{"formula": "polar Pca2₁ HfO2 with cation-site fractions of 12.5% Gd and 12.5% Nb", "case": "unstressed, disorder represented by a single Hf24Gd4Nb4O64 quasirandom cell", "xc": "HSE06", "remark": "not checked against measurements", "lattice parameter a [angstrom]": 5.285, "cell length b [angstrom]": 5.068, "c-axis length [angstrom]": 5.099}
{"formula": "perovskite SrTiO3 supercell of 4 formula units with 2 Ti replaced by Ta and 1 Sr removed", "case": "zero-stress geometry in C2, lowest-energy atomic arrangement found, axes chosen so that a_pc ≤ b_pc ≤ c_pc", "xc": "LDA", "remark": "not checked against measurements", "lattice parameter a [angstrom]": 3.871, "unit-cell dimension b [angstrom]": 3.885, "cell length c [angstrom]": 3.903, "cell volume per formula unit [Å3]": 58.71, "mean metal–anion–metal bridging angle between octahedra [°]": 169.0}
{"formula": "polar orthorhombic ZrO2 (space group 29) with a cation-site Ge fraction of 6.25%", "case": "(001)-oriented film at -1% biaxial strain, single Zr30Ge2O64 special quasirandom structure", "xc": "PBEsol", "remark": "not checked against measurements", "lattice parameter a [angstrom]": 5.226, "cell length b [angstrom]": 4.982, "c-axis length [angstrom]": 5.091}
{"formula": "zinc blende Al0.75Sc0.25N doped with 8.33% Y on the cation sites", "case": "unstressed, disorder represented by a single Al32Sc12Y4N48 quasirandom cell", "xc": "r2SCAN", "remark": "not checked against measurements", "lattice parameter a [angstrom]": 4.568}
{"formula": "perovskite CaTiO3 with 1 Al for Ti and 1 F for O in 8 formula units", "case": "lowest arrangement found, stress-free, space group P1, pseudocubic axes a ≤ b ≤ c", "xc": "r²SCAN+rVV10", "remark": "not checked against measurements", "lattice parameter a [angstrom]": 3.785, "unit-cell dimension b [angstrom]": 3.795, "cell length c [angstrom]": 3.817, "cell volume per formula unit [Å3]": 54.82, "mean metal–anion–metal bridging angle between octahedra [°]": 154.7, "maximum absolute deviation of the lattice angles α, β, γ from 90° [°]": 0.9}
{"formula": "polar Pca2₁ ZrO2 with cation-site fractions of 6.25% In and 6.25% Ta", "case": "unstressed, disorder represented by a single Zr28In2Ta2O64 quasirandom cell", "xc": "PBEsol", "remark": "not checked against measurements", "lattice parameter a [angstrom]": 5.257, "cell length b [angstrom]": 5.044, "c-axis length [angstrom]": 5.070}
{"formula": "orthorhombic (oIII, Pca2_1) Hf0.5Zr0.5O2 with 3.12% of its oxygen sites left vacant without charge compensation", "case": "(111)-oriented film at 0% biaxial strain, single Hf16Zr16O62 special quasirandom structure", "xc": "r2SCAN", "remark": "not checked against measurements", "lattice parameter a [angstrom]": 5.261, "cell length b [angstrom]": 5.057, "c-axis length [angstrom]": 5.059}
{"formula": "Ga-substituted polar orthorhombic ZrO2 with Ga on 6.25% of cation sites and 1.56% of the O sites vacant to compensate it", "case": "(111)-oriented film at 0% biaxial strain, single Zr30Ga2O63 special quasirandom structure", "xc": "LDA", "remark": "not checked against measurements", "lattice parameter a [angstrom]": 5.199, "cell length b [angstrom]": 5.007, "c-axis length [angstrom]": 5.020}
{"formula": "perovskite SrHfO3 with 1 Y substituting for Hf and 1 H interstitial per 8 formula units", "case": "zero-stress geometry in P1, lowest-energy atomic arrangement found, axes chosen so that a_pc ≤ b_pc ≤ c_pc", "xc": "LDA", "remark": "not checked against measurements", "lattice parameter a [angstrom]": 4.032, "unit-cell dimension b [angstrom]": 4.055, "cell length c [angstrom]": 4.097, "cell volume per formula unit [Å3]": 66.97, "mean metal–anion–metal bridging angle between octahedra [°]": 153.6, "maximum absolute deviation of the lattice angles α, β, γ from 90° [°]": 0.6}
{"formula": "wurtzite Zn0.67Mg0.33O with S on 2.08% of the anion sites", "case": "stress-free, one quasi-random Zn32Mg16O47S cell", "xc": "PBEsol", "remark": "not checked against measurements", "lattice parameter a [angstrom]": 3.256, "c-axis length [angstrom]": 5.195}
{"formula": "wurtzite-structure AlN containing 33.3 at.% zinc and 16.7 at.% vanadium relative to total cations", "case": "unstressed, disorder represented by a single Al24Zn16V8N48 quasirandom cell", "xc": "r²SCAN+rVV10", "remark": "not checked against measurements", "lattice parameter a [angstrom]": 3.166, "c-axis length [angstrom]": 5.060}
{"formula": "zinc blende ZnO doped with 75% Mg on the cation sites", "case": "unstressed, disorder represented by a single Mg36Zn12O48 quasirandom cell", "xc": "r²SCAN+rVV10", "remark": "not checked against measurements", "lattice parameter a [angstrom]": 4.548}
{"formula": "wurtzite-structure AlN containing 16.7 at.% magnesium and 16.7 at.% silicon relative to total cations", "case": "(0001)-oriented film at +1% biaxial strain, single Al32Mg8Si8N48 special quasirandom structure", "xc": "PBEsol", "remark": "not checked against measurements", "lattice parameter a [angstrom]": 3.157, "c-axis length [angstrom]": 4.961}
{"formula": "wz-GaN with a cation-site Lu concentration of 16.7%", "case": "unstressed, disorder represented by a single Ga40Lu8N48 quasirandom cell", "xc": "HSE06", "remark": "not checked against measurements", "lattice parameter a [angstrom]": 3.277, "c-axis length [angstrom]": 5.238}
{"formula": "anatase TiO2:La,P (1 La and 1 P at Ti sites, 8-formula-unit cell)", "case": "lowest-energy config. found, stress σ = 0, s.g. P1, ideal anatase axes a ≤ b", "xc": "r²SCAN+rVV10", "remark": "not checked against measurements; the anatase cell is probably only metastable; the anatase cell is partly reconstructed", "lattice parameter a [angstrom]": 3.824, "unit-cell dimension b [angstrom]": 3.873, "cell length c [angstrom]": 10.255, "cell volume per formula unit [Å3]": 37.75, "maximum absolute deviation of the lattice angles α, β, γ from 90° [°]": 4.9}
{"formula": "wurtzite AlN with Li on 2.08% of the cation sites and Hf on 4.17% of the cation sites", "case": "stress-free, one quasi-random Al45Hf2LiN48 cell", "xc": "PBEsol", "remark": "not checked against measurements", "lattice parameter a [angstrom]": 3.138, "c-axis length [angstrom]": 4.989}
{"formula": "wurtzite AlN with Ca on 8.33% of the cation sites and Si on 8.33% of the cation sites", "case": "(0001) film at -2% biaxial strain, one quasi-random Al40Ca4Si4N48 cell", "xc": "r²SCAN+rVV10", "remark": "not checked against measurements", "lattice parameter a [angstrom]": 3.078, "c-axis length [angstrom]": 5.099}
{"formula": "Ruddlesden-Popper Sr2TiO4 with 1 Ti replaced by Sn per 4 formula units", "case": "P4/m symmetry, relaxed to zero stress, a ≤ b along the ideal RP parent axes", "xc": "r²SCAN+rVV10", "remark": "not checked against measurements", "lattice parameter a [angstrom]": 3.915, "unit-cell dimension b [angstrom]": 3.915, "cell length c [angstrom]": 12.582, "cell volume per formula unit [Å3]": 96.42, "mean metal–anion–metal bridging angle between octahedra [°]": 177.5}
{"formula": "Ruddlesden-Popper Sr2TiO4 with 1 Sr replaced by Ca per 4 formula units", "case": "stress-free, space group Cm, the ideal Ruddlesden-Popper cell's axes a ≤ b", "xc": "PBEsol", "remark": "not checked against measurements", "lattice parameter a [angstrom]": 3.868, "unit-cell dimension b [angstrom]": 3.871, "cell length c [angstrom]": 12.400, "cell volume per formula unit [Å3]": 92.84, "mean metal–anion–metal bridging angle between octahedra [°]": 177.5, "maximum absolute deviation of the lattice angles α, β, γ from 90° [°]": 0.1}
{"formula": "Mg+Si co-substituted rocksalt AlN (cation-site fractions: 8.33% Mg, 8.33% Si)", "case": "unstressed, disorder represented by a single Al40Mg4Si4N48 quasirandom cell", "xc": "PBEsol", "remark": "not checked against measurements", "lattice parameter a [angstrom]": 4.052}
{"formula": "Mg-substituted polar orthorhombic Hf0.5Zr0.5O2 with Mg on 3.12% of cation sites and 1.56% of the O sites vacant to compensate it", "case": "(001)-oriented film at -3% biaxial strain, single Zr16Hf15MgO63 special quasirandom structure", "xc": "r2SCAN", "remark": "not checked against measurements", "lattice parameter a [angstrom]": 5.100, "cell length b [angstrom]": 4.898, "c-axis length [angstrom]": 5.191}
{"formula": "Al-substituted polar orthorhombic HfO2 with Al on 6.25% of cation sites and 1.56% of the O sites vacant to compensate it", "case": "(001)-oriented film at -1% biaxial strain, single Hf30Al2O63 special quasirandom structure", "xc": "r2SCAN", "remark": "not checked against measurements", "lattice parameter a [angstrom]": 5.191, "cell length b [angstrom]": 4.960, "c-axis length [angstrom]": 5.076}
{"formula": "Be-substituted wurtzite Al0.67Sc0.33N, 6.25% on cation sites, with 2.08% of N sites vacant to compensate", "case": "unstressed, disorder represented by a single Al29Sc16Be3N47 quasirandom cell", "xc": "LDA", "remark": "not checked against measurements", "lattice parameter a [angstrom]": 3.234, "c-axis length [angstrom]": 4.901}
{"formula": "wurtzite GaN with Y on 8.33% of the cation sites", "case": "(0001) film at -1% biaxial strain, one quasi-random Ga44Y4N48 cell", "xc": "r2SCAN", "remark": "not checked against measurements", "lattice parameter a [angstrom]": 3.207, "c-axis length [angstrom]": 5.255}
{"formula": "wz-Al0.75Sc0.25N with a cation-site B concentration of 8.33%", "case": "(0001)-oriented film at -3% biaxial strain, single Al32Sc12B4N48 special quasirandom structure", "xc": "r²SCAN+rVV10", "remark": "not checked against measurements", "lattice parameter a [angstrom]": 3.110, "c-axis length [angstrom]": 5.095}
{"formula": "wz-GaN with a cation-site Sc concentration of 50%", "case": "(0001)-oriented film at -1% biaxial strain, single Ga24Sc24N48 special quasirandom structure", "xc": "PBEsol", "remark": "not checked against measurements", "lattice parameter a [angstrom]": 3.347, "c-axis length [angstrom]": 5.176}
{"formula": "V2B3", "sg": "Cmcm", "case": "with b the longest axis and c the shortest", "xc": "r2SCAN", "lattice parameter a [angstrom]": 3.022, "unit cell dimension b [angstrom]": 18.333, "unit cell dimension c [angstrom]": 2.969, "lab value": "a = 3.06, b = 18.429, c = 2.984 Å (diffraction, on the paper's own axes)"}
{"formula": "SrZrO3 (perovskite, 8 f.u. cell, 6 Ba in place of Sr)", "case": "single SQS, zero stress, space group P21/m, pseudocubic axes a ≤ b ≤ c", "xc": "r²SCAN+rVV10", "remark": "not checked against measurements; its symmetry isn't settled", "lattice parameter a [angstrom]": 4.162, "unit-cell dimension b [angstrom]": 4.162, "cell length c [angstrom]": 4.193, "cell volume per formula unit [Å3]": 72.64, "mean metal–anion–metal bridging angle between octahedra [°]": 169.0, "maximum absolute deviation of the lattice angles α, β, γ from 90° [°]": 0.1}
{"formula": "rock salt Ga0.75Sc0.25N with Y on 8.33% of the cation sites", "case": "stress-free, one quasi-random Ga32Sc12Y4N48 cell", "xc": "r²SCAN+rVV10", "remark": "not checked against measurements", "lattice parameter a [angstrom]": 4.362}
{"formula": "polar orthorhombic (Pca21) ZrO2", "case": "(101) film, equibiaxial strain +3% (tensile positive)", "xc": "r²SCAN+rVV10", "remark": "not checked against measurements", "lattice parameter a [angstrom]": 5.294, "cell length b [angstrom]": 5.213, "c-axis length [angstrom]": 5.093}
{"formula": "YPt2Si", "sg": "Pnma", "case": "a > b > c setting", "xc": "r2SCAN", "lattice parameter a [angstrom]": 7.317, "unit cell dimension b [angstrom]": 6.924, "unit cell dimension c [angstrom]": 5.509}
{"formula": "wurtzite AlN with Y on 8.33% of the cation sites, with the dopants confined to every second basal plane", "case": "stress-free, Al44Y4N48 cell", "xc": "LDA", "remark": "not checked against measurements", "lattice parameter a [angstrom]": 3.147, "c-axis length [angstrom]": 4.992}